[DFT (PBEsol)] IrPd (#123): volume = 14.2 Å³/atom
[revPBE] NaCl-type NaBr: volume = 29.5 Å³/atom; vs experiment: volume 26.65 Å³/atom (305 K, diffraction)
[DFT (PBEsol)] thortveitite-type In2Ge2O7: volume = 13.0 Å³/atom; vs experiment: volume 12.73 Å³/atom (300 K, diffraction)
[SevenNet-0 (machine-learned potential)] Hf3SiO8 (#12): volume = 11.5 Å³/atom
[r2SCAN meta-GGA] ZnHgSTe (P3m1): volume = 27.3 Å³/atom
[EAM (force field)] B33 ZrNi (#63) (remark: doubtful: it relaxed to a cell whose proportions differ from the given one's by over 8%): volume = 15.8 Å³/atom; vs experiment: volume 16.65 Å³/atom (diffraction)
[MACE-MPA-0 (machine-learned potential)] Be5CdO6 (#8): volume = 8.5 Å³/atom
[DFT-LDA] ordered SrCd0.5Hg0.5 (#225): volume = 28.9 Å³/atom
[DFT (PBEsol)] SrAl4 (#139): volume = 21.8 Å³/atom
[DFT (PBEsol)] ordered Ca3Si0.25Ge0.75O (#25): volume = 20.5 Å³/atom
[DFT (PBE)] Na4SiGeSO5 (Cm): volume = 15.8 Å³/atom
[rev-vdW-DF2] Hf3SSe3Te2 (#8): volume = 26.2 Å³/atom
[DFT (PBEsol)] SnPbZr6O8F12 (#216): volume = 11.5 Å³/atom
[DFT (PBEsol)] Fe2Co3MnNi2 (#47): volume = 10.8 Å³/atom
[r2SCAN meta-GGA] Ga6Al2In4As3Sb9 (#8): volume = 29.3 Å³/atom
[MACE-MPA-0 (machine-learned potential)] Pd3PtGe2Si2 (#6): volume = 15.7 Å³/atom